Simulation summary

## VWCN (space group P3m1), uniaxial [11-20] strain of -0.8%
vdW-DF-cx results
calculated band gap: 0.0 eV

## ordered Si₀.₅Sn₀.₅ (space group P-6m2), biaxial ε∥ = +0.8%, (0001) plane
SOGGA11 results
calculated band gap: 0.0 eV

## MgAgIn (space group F-43m)
DFT-HSE06 results
calculated band gap: 0.0 eV

## rocksalt carborundum (space group Fm-3m)
DFT (LDA) results
calculated band gap: 0.0 eV
measured: SiC (phase not stated): band gap = 2.3 eV (298 K, one of two polymorphs)

## cobalt arsenide sulfide (space group P2₁3), lattice fixed to that of RhAsS
DD-r2SCANH results
calculated band gap: 1.3 eV
measured: unstrained CoAsS (cobaltite, Pca21): band gap = 0.6 eV (298 K)

## LiNCO (space group Cmcm)
GW (G₀W₀@PBE) results
calculated band gap: 7.4 eV

## Nb3Mo5 (space group Fmmm)
HSEsol results
calculated band gap: 0.0 eV

## GaBAs₂ (space group R3m), P = 5 GPa
M08-SO results
calculated band gap: 2.7 eV

## Pb₃MgSe₂Te₂ (space group R3m)
DFT-HSE06 results
calculated band gap: 0.9 eV

## In₃Ga₂AlP₆ (space group P-4m2)
DFT (LDA) results
calculated band gap: 1.1 eV

## diarsenic triselenide (space group C2/m), uniaxial [010] strain of -1.5%
r2SCAN+D3(BJ) results
calculated band gap: 0.8 eV
measured: unstrained As2Se3 (amorphous): optical gap = 1.75 eV (approximate)

## SrTiP₂O₈ (space group C2/m)
DFT-HSE06 results
calculated band gap: 4.3 eV
measured: SrTiP2O8 (phase not stated): optical gap = 3.6 eV (UV absorption edge, UV-Vis absorption)

## gallium sesquitelluride (space group Imm2)
DFT-HSE06 results
calculated band gap: 1.0 eV
measured: Ga2Te3 (sphalerite type, F-43m): band gap = 1.1 eV

## stannite copper cadmium tin selenide (space group I-42m)
HSEsol results
calculated band gap: 0.7 eV
measured: band gap = 0.9 eV (stannite, 298 K)

## LiNbO3-type zinc metagermanate
DFT-HSE06 results
calculated band gap: 3.7 eV

## Cu₂Ga₂SeTe₃ (space group C2), -3.6% (001) biaxial strain, out-of-plane dimension fixed
PBEsol+D3(BJ) results
calculated band gap: 0.5 eV

## SnSi7 (space group I-42m)
DFT-HSE06 results
calculated band gap: 1.0 eV

## rock-salt MgSe (space group Fm-3m)
MS-PBEl results
calculated band gap: 2.3 eV
measured: MgSe (zinc blende, F-43m): band gap = 4.05 eV (300 K)

## MgO (space group P42/mnm)
DFT-HSE06 results
calculated band gap: 5.1 eV
measured: MgO (Fm-3m): band gap = 7.8 eV

## selenium disulphide (space group C2), uniaxial [010] strain of +0.5%
rVV10 results
calculated band gap: 1.4 eV

## HP-Bi2O3 (space group P31c), +0.8% biaxial strain in the (10-10) plane
DFT-HSE06 results
calculated band gap: 2.8 eV
measured: unstrained Bi2O3 (α, P21/c): band gap = 2.84 eV (powder)

## ordered PbS₀.₄Se₀.₆ (space group I4/mmm)
DFT-HSE06 results
calculated band gap: 0.8 eV

## Zr6NiInGa (space group P-6)
DFT-HSE06 results
calculated band gap: 0.0 eV

## red zinc diphosphide, shear strain of +4.5% between the [001] and [100] directions
AM05+U results
calculated band gap: 1.3 eV
measured: unstrained ZnP2 (P41212): band gap = 2.22 eV (4.2 K, indirect absorption edge)

## K2Li2SeTe (space group P4mm)
DD-r2SCANH results
calculated band gap: 4.3 eV

## B-type yttrium sesquioxide, shear strain of +3.38% between the [100] and [010] directions
DFT-PBEsol results
calculated band gap: 4.0 eV
measured: unstrained Y2O3 (cubic, Ia-3): band gap = 5.6 eV

## Tl3Ga3SSe5 (space group Cm)
HSE06+D3(BJ) results
calculated band gap: 0.7 eV

## NbZrAg (space group I4mm)
DFT-HSE06 results
calculated band gap: 0.0 eV

## β-Ga2O3 (space group C2/m)
DFT-HSE06 results
calculated band gap: 4.2 eV
measured: band gap = 4.8 eV (β, 298 K)

## SrVAsO6 (space group P312)
DFT-HSE06 results
calculated band gap: 3.2 eV

## B2 ruthenium monoaluminide
DFT-HSE06 results
calculated band gap: 0.0 eV
measured: band gap = 0 eV (metallic, no gap)

## Mo₃S₅Te (space group P3m1)
DFT-HSE06 results
calculated band gap: 0.0 eV